{"compound": "rhombohedral Bi₂Se₃", "space_group": "R3̄m", "system": "isolated sheet, 3 layers", "method": "PBE+D3", "E_vac − E_VBM [eV]": 5.5}
{"compound": "WMoS₄", "space_group": "Pmmn", "system": "isolated sheet, 1 layer", "method": "HSEsol", "calculated lowest direct band-gap energy E_dir [eV]": 2.390, "observed": "bulk WMoS4 (alloy, P63/mmc): smallest direct gap 1.85 eV (photoluminescence)"}
{"compound": "SnSi₄Ge₅", "space_group": "I4̄", "method": "PBEsol", "lattice parameter along the a axis [angstrom]": 8.940, "c-axis length [angstrom]": 5.662}
{"compound": "HfTiGe2Si2", "space_group": "F222", "system": "(110) surface, 10.7 Å film", "method": "r²SCAN+rVV10", "workfunction [eV]": 4.1}
{"compound": "B2 ZrRu", "space_group": "Pm3̄m", "system": "(110) slab, 9.1 Å film", "method": "PBEsol", "workfunction [eV]": 4.3}
{"compound": "MoRu₃", "space_group": "P6₃/mmc", "system": "(0001) slab, 12.9 Å film", "method": "PBE", "N(E) within ~0.2 eV of E_F [states/eV per atom]": 0.986}
{"compound": "NbC", "system": "(001) film, about 9 Å thick, with Hf for the outermost Nb", "method": "PBE", "average nearest-neighbor distance [angstrom]": 2.224, "thickness excluding van der Waals radii [angstrom]": 6.876, "nearest-neighbor distance between a substituted site and the rest of the film [angstrom]": 2.215}
{"compound": "SnGe₉", "space_group": "R3m", "system": "neutral antisite Sn on the Ge sublattice (SnGe) (site 3 of 9), 30-atom cell", "method": "PBEsol", "N(E) within ~0.4 eV of E_F [states/eV per atom]": 0.061}
{"compound": "Sc4SeTe5", "space_group": "Cm", "system": "sheet, 1 layer", "method": "rev-vdW-DF2", "E_vac − E_VBM [eV]": 5.5}
{"compound": "TlGaSeTe", "space_group": "R3m", "system": "isolated sheet, 3 layers", "method": "MS2", "remark": "doubtful", "workfunction [eV]": 4.6}
{"compound": "Co₂PtAl", "space_group": "I4/mmm", "method": "PBEsol", "total magnetic moment per atom [μB/atom]": 0.7}
{"compound": "WGeSi", "space_group": "I4mm", "method": "LDA", "remark": "doubtful: it includes the strain energy of another functional's geometry", "enthalpy of formation [eV/atom]": -0.2}
{"compound": "Heusler TiCo₂Sn", "space_group": "Fm3̄m", "method": "PBEsol", "N(E) within ~0.2 eV of E_F [states/eV per atom]": 0.427, "average Fermi velocity [10⁵ m/s]": 2.666, "spin polarisation near the Fermi level [%]": 27.95, "largest local magnetic moment (spin contribution) [Bohr magnetons]": 1.011, "observed": "ordered moment 1.03 μB (for Co, Moment per Co)"}
{"compound": "β-GaN", "system": "(110) slab, 4.8 Å film", "method": "PBE", "electron affinity (EA) [eV]": 4.4, "observed": "GaN (P63mc): electron affinity 4.11 eV (n-type)"}
{"compound": "MgCd2Zn2Te5", "space_group": "Cm", "method": "PBE0", "calculated largest spacing between adjacent energy levels near the Fermi level [eV]": 2.437, "calculated HOMO-LUMO gap [eV]": 2.437}
{"compound": "ZrTiO4", "space_group": "Pmc21", "system": "P substituting for O (next to 2 Zr), 6.25% P", "method": "PBEsol", "cell spin magnetic moment [Bohr magnetons]": 1, "largest local magnetic moment (spin contribution) [Bohr magnetons]": 0.434}
{"compound": "Ag₂InSn", "space_group": "P2₁/m", "system": "(010) slab, 4.9 Å film", "method": "r2SCAN", "workfunction [eV]": 4.3}
{"compound": "CaZrNb₂O₈", "space_group": "C2", "system": "neutral Nb vacancy defect (VNb) (site 1 of 2), 24-atom cell", "method": "PBEsol", "cell spin magnetic moment [Bohr magnetons]": 5, "largest local magnetic moment (spin contribution) [Bohr magnetons]": 0.852}
{"compound": "In₂TeSe", "space_group": "R3m", "method": "r²SCAN+D3(BJ)", "volume per atom [Å^3/atom]": 33}
{"compound": "TiMoCo", "space_group": "Ima2", "system": "(010) slab, 11.7 Å film", "method": "RPBE", "N(E) within ~0.2 eV of E_F [states/eV per atom]": 1.186}
{"compound": "Ga₂InAsSb₂", "space_group": "I4̄m2", "system": "(100) slab, 11.0 Å film", "method": "PBE+D3", "calculated VBM–CBM gap [eV]": 0.0}
{"compound": "In₂GaAlAs₄", "space_group": "Cm", "system": "(010) slab, 8.4 Å film", "method": "PBE", "average nearest-neighbor distance [angstrom]": 2.521, "slab thickness d between the centres of the outermost atoms [angstrom]": 6.997, "minimum atomic pair distance r_min [angstrom]": 2.458}
{"compound": "In3GaAs4", "space_group": "P-43m", "system": "Sn substituting for Ga, 1 in 4", "method": "MACE-MPA-0 (machine-learned potential)", "substitution energy E_sub [eV]": 0.9}
{"compound": "KYAl₈", "space_group": "C2/m", "system": "(010) slab, 8.6 Å film", "method": "PET-OMat-S (machine-learned potential)", "surface energy per unit area [J/m²]": 0.7}
{"compound": "ZrSn₂S₅Se", "space_group": "P3m1", "system": "As dopant on a S site (AsS) (site 2 of 5), 5% As", "method": "PBE+D3(BJ)", "lattice parameter along the a axis [angstrom]": 3.683, "c-axis length [angstrom]": 17.61, "average nearest-neighbor distance at the 3-coordinate dopant site [angstrom]": 2.733, "ΔV/V (per-atom volumes) [%]": 0.749}
{"compound": "In₂GaAlP₄", "space_group": "Cm", "system": "(010) slab, 10.0 Å film", "method": "BLYP", "remark": "doubtful: it includes the strain energy of another functional's geometry", "surface energy per unit area [J/m²]": 0.5}
{"compound": "Cu₃AgI₄", "space_group": "P4̄3m", "method": "WC", "volume per atom [Å^3/atom]": 28}
{"compound": "TaMoS₄", "space_group": "P6̄m2", "system": "Sb dopant on a Mo site (SbMo), 1 in 4", "method": "optB88-vdW", "remark": "doubtful", "N(E) within ~0.4 eV of E_F [states/eV per atom]": 0.455}
{"compound": "LiCuPb", "space_group": "P63/mmc", "system": "(11-20) surface, 9.3 Å film", "method": "r2SCAN", "N(E) within ~0.2 eV of E_F [states/eV per atom]": 0.442}
{"compound": "Mg₃Mn₂O₅", "space_group": "C2/m", "system": "neutral antisite Mn on the Mg sublattice (MnMg) (site 1 of 2), 30-atom cell", "method": "PBEsol", "remark": "not the ground state; doubtful: the moment doesn't fit the electron count, so bands are partly filled on this k-mesh", "cell spin magnetic moment [Bohr magnetons]": 34.43, "largest local magnetic moment (spin contribution) [Bohr magnetons]": 4.380}
{"compound": "vacancy-ordered double perovskite Cs₂SnI₆", "system": "neutral interstitial Sn (Snᵢ), 36-atom cell, from the pure elements", "method": "PBEsol", "remark": "doubtful: it includes the strain energy of another functional's geometry", "formation enthalpy [eV]": -0.9}
{"compound": "InI", "space_group": "Cmcm", "method": "rev-vdW-DF2", "volume per atom [Å^3/atom]": 37, "observed": "volume 37.35 Å³/atom (diffraction)"}